First-principles data

PET-MAD-S 1.6 (machine-learned potential) predicts that a neutral vanadium vacancy in ZrVP [#62] (24-atom cell, from the pure elements) has a formation enthalpy of 1.95 eV. HSE06 predicts that AgCuI2 [#156] has a calculated minimum vertical band gap of 2.498 eV. PBE predicts that rutile GeO2 has a mean atomic volume of 9.7 Å^3/atom. Experimentally, it has a volume of 9.23 Å³/atom (diffraction). r²SCAN+D3(BJ) predicts that neutral interstitial sulfur in NbSnS4 [#156] (24-atom cell, from the pure elements) has a formation enthalpy of 0.97 eV. rSCAN predicts that a neutral nitrogen vacancy (site 2 of 8) in Si5GeN8 [#6] (28-atom cell) has a cell spin magnetic moment of 1 μB and a largest local magnetic moment (spin contribution) of 0.236 μB. r2SCAN predicts that the (001) surface of Pd [Fd-3m] (8.4 Å film) has an E_vac − EF of 4.89 eV. When Pd (Fm-3m) is measured, the work function is 4.97 eV (after 1000 h outgassing at 900 K, photoelectric). SevenNet-0 (machine-learned potential) gives TaNbC2 [#187] a modulus of rigidity (Hill average) of 109.0 GPa, a Young's modulus (Voigt–Reuss–Hill average) of 287.2 GPa, a second-order elastic constant C11 of 392.9 GPa, a second-order elastic constant C12 of 145.8 GPa, a second-order elastic constant C13 of 185.8 GPa and a second-order elastic constant C33 of 610.5 GPa. PBE+D3(BJ) predicts that Cl substituting for Se in TaSe2 [P63/mmc] (1 in 16) has a DOS within ~0.4 eV of EF of 0.565 states/eV per atom. rev-vdW-DF2 predicts that a freestanding sheet of HfSeTe [#156] (2 layers) has an energy of cleavage of 0.35 J m-2. PBE+D3(BJ) predicts that a sheet of InGaSSe [Cm] (2 layers) has an average distance from each atom to its closest neighbor of 2.455 Å, a thickness between the outermost atoms of 13.12 Å and a mean interlayer spacing ⟨d⟩ of 8.053 Å. PBEsol gives Cs2Pd3S4 [#69] a mean atomic volume of 25.9 Å^3/atom. When Cs2Pd3S4 (C2/m) is measured, the volume is 25.94 Å³/atom (diffraction). PBE+D3(BJ) predicts that substitutional selenium on the tellurium site (site 4 of 5) in Y2Te5 [#11] (1 in 20) has a DOS within ~0.4 eV of EF of 0.217 states/eV per atom. PBEsol gives SrCaAu4O8 [#82] an electron band mass of 2.09 m0. PBE gives MgHg2Zn3O6(100) surface [#5] (15.2 Å film) an ionization potential of 5.82 eV. PET-OMat-S+D3(BJ) (machine-learned potential) predicts that Pb substituting for Sb (next to 2 Se and 4 Te) in BiSb3Se3Te3 [P1] (1 in 9) has a substitutional energy of -0.43 eV. PBE+D3(BJ) predicts that SnGeBi4Te8 [#8] has a mean interlayer spacing ⟨d⟩ of 13.76 Å.